DFT results

Within PBEsol+DMFT, Rh2Ir2YCa (space group No. 44) is found to have a largest paramagnetic-state d-shell local moment at long times of 0.074 Bohr magnetons, an instantaneous d-shell moment (maximum over sites) of 1.203 Bohr magnetons and a mass enhancement m*/m of 1.060.
Ba2IrZnO6 (space group Fm-3m) (+2% biaxial strain in the (001) plane, other dimensions held) was studied in DFT-PBEsol (remark: not the ground state), where its lowest zone-centre optic mode frequency (negative when imaginary) equals 79.24 1/cm.
Within DFT-HSE06, B-type Sc2O3 (space group C2/m) is found to have a calculated minimum direct energy gap of 5.539 eV. As measured, Sc2O3 (cubic, Ia-3) has a band gap of 6.0 eV.
Cu4ZrIn (space group No. 216) was studied in DFT-PBEsol, where its ν_VRH equals 0.360, its polycrystalline longitudinal elastic wave velocity vl equals 4.771 km s⁻¹, its polycrystalline transverse sound velocity equals 2.228 km s⁻¹ and its θD^el equals 307.8 K.
Within HSEsol+SOC, In2AlMgSr2 (space group No. 8) (+2.25% uniaxial strain along [010]) is found to have a volume of 28.3 A^3/atom.
Within DFT-r2SCAN, K2OsO2Br2Cl2 (space group Fmmm) (remark: doubtful) is found to have an average electron effective mass of 5.90 m_e.
Au2VNb (space group No. 123) (+1.5% biaxial strain in the (110) plane) was studied in DFT (LDA), where its DOS near EF (about ±0.2 eV) equals 1.150 states/eV per atom and its average electron speed at the Fermi level equals 3.361 10⁵ m/s.
calcium indate (space group No. 227) was studied in r2SCAN+rVV10, where its ΔHf equals -2.30 eV per atom.
AgAu5 (space group No. 189) was studied in DFT-PBEsol (remark: without LO-TO splitting), where its top zone-centre optical mode equals 155 1/cm.
Within DFT-PBEsol, PtNiSi2 (space group Pmn21) is found to have an intrinsic resistivity at 300 K of 15.5 μΩ·cm.
Within DFT-PBEsol, Ga3InZn2O8 (space group No. 166) is found to have an elastic stiffness constant C33 of 319.6 GPa, an elastic stiffness constant C44 of 66.48 GPa, a ν_VRH of 0.310, a polycrystalline longitudinal elastic wave velocity vl of 6.574 km s⁻¹, a polycrystalline transverse sound velocity of 3.448 km s⁻¹ and a θD^el of 517.3 K.
Within DFT-r2SCAN, Hg3Mg3ZnSe7 (space group R3) is found to have a volume of 27.0 A^3/atom.
Within DFT-HSE06, SnAuIn (space group No. 216) is found to have an elastic stiffness constant C44 of 18.09 GPa, a ν_VRH of 0.379, a polycrystalline longitudinal elastic wave velocity vl of 3.101 km s⁻¹, a polycrystalline transverse sound velocity of 1.371 km s⁻¹ and a θD^el of 158.7 K.
Zn4CdMgSe2Te4 (space group No. 21) was studied in HSE12, where its volume equals 28.5 A^3/atom.
HgPbSTe (space group No. 25) was studied in DFT-r2SCAN, where its lowest zone-centre optic mode frequency (negative when imaginary) equals -39.55 1/cm.
Ni8Sn (space group I4/mmm) (-1.5% biaxial strain in the (001) plane) was studied in DFT-r2SCAN, where its lowest zone-centre optic mode frequency (negative when imaginary) equals 139.0 1/cm.
Within DFT-PBEsol, Hf2PbSrO6 (space group No. 44) is found to have a ΔHf of -3.07 eV per atom.
Pb3S2Se (space group No. 15) (-1.6% biaxial strain in the (001) plane) was studied in DFT-PBEsol, where its strain energy Es equals 3.246 meV atom⁻¹ and its average in-plane stress (tensile positive) equals -1.171 GPa.
Within PET-OMat-S+D3(BJ) (machine-learned potential), InGaTe2 (space group P3m1) (-2.4% biaxial strain in the (0001) plane) is found to have a strain energy Es of 8.795 meV atom⁻¹ and an average in-plane stress (tensile positive) of -1.882 GPa.
Within DFT-HSE06, TlMgO6I (space group No. 149) (remark: without LO-TO splitting) is found to have a top zone-centre optical mode of 744 1/cm.
Cu2Y2Zn2As3P (space group No. 8) was studied in DFT-PBEsol, where its volume equals 18.5 A^3/atom.
Within DFT (LDA), ZnAlCu2Mg8 (space group No. 89) is found to have a volume of 18.5 A^3/atom.
BaLa2Hg3 (space group P4/mmm) was studied in WC, where its DOS near EF (about ±0.2 eV) equals 1.011 states/eV per atom.
Within DFT-PBEsol, NaF3 (space group No. 166) is found to have a ΔHf of -1.34 eV per atom.
Zn2Ir2LaB (space group No. 123) was studied in MACE-MPA-0 (machine-learned potential), where its GH equals 75.48 GPa, its Hill Young's modulus EH equals 192.5 GPa, its elastic stiffness constant C11 equals 315.5 GPa, its elastic stiffness constant C12 equals 92.33 GPa, its elastic stiffness constant C13 equals 72.04 GPa and its elastic stiffness constant C33 equals 210.2 GPa.
elpasolite InNaRb2F6 was studied in PET-OMAD-S (machine-learned potential), where its volume equals 16.5 A^3/atom.
Within PBEsol on HSE06 bands+SOC, r-boron monosulfide is found to have an electron mobility averaged over all directions at 300 K of 162.2 cm²/(V s), an electron mobility perpendicular to the c axis at 300 K of 199.7 cm²/(V s), a 300 K electron mobility along the crystallographic c-axis of 87.32 cm²/(V s), a directionally averaged hole mobility at 300 K of 167.1 cm²/(V s), a hole mobility within the (001) plane at 300 K of 92.68 cm²/(V s) and a 300 K hole mobility along the crystallographic c axis of 316.0 cm²/(V s).
Within PET-OMAD-S (machine-learned potential), chalcopyrite copper aluminum disulfide (+1.5% biaxial strain in the (110) plane) is found to have a volume of 18.4 A^3/atom. Experimentally, unstrained CuAlS2 (I-42d) has a volume of 18.57 Å³/atom (diffraction).
AlZn4Ag2Si (space group No. 187) was studied in TASK, where its calculated band gap Eg equals 0.00 eV.
Within DFT-PBEsol, ZnZr4Mg (space group No. 123) is found to have an elastic stiffness constant C33 of 98.10 GPa, an elastic stiffness constant C44 of 49.71 GPa, a polarization-averaged intraband plasma energy of 3.266 eV, a Drude plasma frequency for light polarized in the basal plane of 3.534 eV, a Drude ħω_p (c-axis component) of 2.653 eV and a bulk resistivity × MFP, directional mean of 13.81 10⁻¹⁶ Ω m².
CaB2SiO6 (space group No. 148) was studied in MACE-MPA-0 (machine-learned potential), where its lowest zone-centre optic mode frequency (negative when imaginary) equals 181.6 1/cm.
ScRbS2 (space group No. 194) was studied in DFT-PBEsol, where its lowest zone-centre optic mode frequency (negative when imaginary) equals 59.90 1/cm, its directionally averaged lattice thermal conductivity κL at 300 K equals 4.212 W m-1 K-1, its phonon thermal conductivity κph in the plane normal to c at 300 K equals 4.784 W m-1 K-1, its phonon thermal conductivity along the c-axis at 300 K equals 3.068 W m-1 K-1 and its direction-averaged lattice contribution to the thermal conductivity at 300 K with every element isotopically pure equals 4.239 W m-1 K-1.